Computed values

According to PBEsol, Al3PSb2 (#156) has a V/N of 26.0 Å³ per atom.
At the EAM (force field) level, AgCu4Ta (#216) shows a V/N of 13.6 Å³ per atom.
According to PBEsol, Ba2InZn (#123) has a V/N of 34.5 Å³ per atom.
At the PBEsol level, Zr4V4Sn3Ge (I4mm) shows a V/N of 18.4 Å³ per atom.
At the r2SCAN level, CdHgSTe (#25) (+0.8% biaxial strain in the (001) plane) shows a V/N of 30.3 Å³ per atom.
At the HSE06 level, AgAl2Cu (#160) shows a V/N of 15.3 Å³ per atom.
At the PBEsol level, HgGa4Sb4Te (R3m) shows a V/N of 29.6 Å³ per atom.
According to r2SCAN+D3(BJ), 3R-MoSSe (R3m) (-0.75% biaxial strain in the (0001) plane) has a V/N of 18.9 Å³ per atom.
According to MACE-MPA-0 (machine-learned potential), Al2MgO6Ti (#146) (-2.4% uniaxial strain along [0001]) has a V/N of 9.4 Å³ per atom.
At the AM05 level, As2PbSi (#122) shows a V/N of 24.3 Å³ per atom.
At the PET-MAD-S 1.6 (machine-learned potential) level, HfNb4 (#69) shows a V/N of 18.9 Å³ per atom.
At the LDA level, MgSe (I-4m2) shows a V/N of 25.9 Å³ per atom.
At the rigid-ion Morse (force field) level, SrAl2O4 (P21/m) shows a V/N of 11.1 Å³ per atom. In experiments on SrAl2O4 (P21), the volume is 13.71 Å³/atom (diffraction).
At the r2SCAN level, Ta2Nb5 (R-3m) shows a V/N of 18.0 Å³ per atom.
At the PET-OMat-S (machine-learned potential) level, Ca2SSe (P4/mmm) shows a V/N of 25.0 Å³ per atom.
At the LDA level, Cd2PbSeTe2 (#8) (+1.5% uniaxial strain along [010]) shows a V/N of 34.4 Å³ per atom.
According to PBEsol, CsKSe (#129) has a V/N of 38.5 Å³ per atom.
According to r2SCAN+D3(BJ), Sb4Se3 (#62) has a V/N of 32.8 Å³ per atom.
According to LDA, Sc3BPb (Pm-3m) has a V/N of 19.2 Å³ per atom. Measurements on it find a volume of 19.75 Å³/atom (diffraction).
At the PET-OMat-S (machine-learned potential) level, BrMg2N (#160) shows a V/N of 16.0 Å³ per atom.
At the PET-OMat-S (machine-learned potential) level, MgSe3Zn2 (#156) shows a V/N of 24.7 Å³ per atom.
At the PET-OMat-S (machine-learned potential) level, Al3As2Sb (#186) shows a V/N of 25.7 Å³ per atom.
According to r2SCAN, As2BaMg2 (#139) has a V/N of 25.9 Å³ per atom.
At the rVV10 level, C3BrN (P21/m) (at 2 GPa) shows a V/N of 16.2 Å³ per atom.
At the PET-OMat-S (machine-learned potential) level, cubic BaF2 (#225) shows a V/N of 20.7 Å³ per atom. In the lab, it shows a volume of 19.86 Å³/atom (diffraction).
At the PBEsol level, AuCa2NSr (#123) shows a V/N of 23.3 Å³ per atom.
At the r2SCAN+SOC level, Cu3SbZn2 (#164) shows a V/N of 15.0 Å³ per atom.
At the PBEsol level, CdS2Te2Zn3 (#6) shows a V/N of 24.8 Å³ per atom.
According to PET-OMat-S (machine-learned potential), Ni6Sc4TiV (#12) has a V/N of 15.0 Å³ per atom.
According to r2SCAN, S2SeTe2Zn5 (#160) has a V/N of 23.7 Å³ per atom.
According to HSE06, Ge2SiSn (#31) has a V/N of 25.0 Å³ per atom.
According to r2SCAN, Ga2InN4Sc (#166) (+2.4% biaxial strain in the (0001) plane) has a V/N of 11.1 Å³ per atom.